Simulation summary

According to PET-MAD-S 1.6 (machine-learned potential), triclinic ZrTeSe (space group #1) (P1 site ordering, fraction of unlike pairs = 54%) has an average volume per atom of 24.9 Å^3/atom.
According to rMS-RPBEl, tetragonal YFeB (space group #129) (at 4 gigapascals) (remark: doubtful) has an average volume per atom of 15.3 Å^3/atom.
At the LDA level, S (space group I4/mmm) (at 1 GPa) shows an average volume per atom of 19.7 Å^3/atom. Measurements on S (Fddd) at ambient pressure find a volume of 25.52 Å³/atom (diffraction).
At the MACE-MPA-0 (machine-learned potential) level, Cr5B3 (space group I4/mcm) (at 3 GPa) shows an average volume per atom of 9.1 Å^3/atom. When Cr5B3 (I4/mcm) at ambient pressure is measured, the volume is 9.91 Å³/atom (diffraction).
At the r²SCAN+rVV10 level, Co2Ag3Al3 (space group P4/mmm) (at 10 GPa) (remark: doubtful) shows an average volume per atom of 13.3 Å^3/atom.
At the PBEsol level, Cd4SnSiO8 (space group P2/m) (at 4.5 GPa) shows an average volume per atom of 11.5 Å^3/atom.
According to PBEsol, Na9AsTe3 (space group Pm-3m) has an average volume per atom of 28.9 Å^3/atom.
At the r2SCAN level, monoclinic Zr₂Hf₂S₇Se (space group #8) (at 4 gigapascals) shows an average volume per atom of 22.1 Å^3/atom.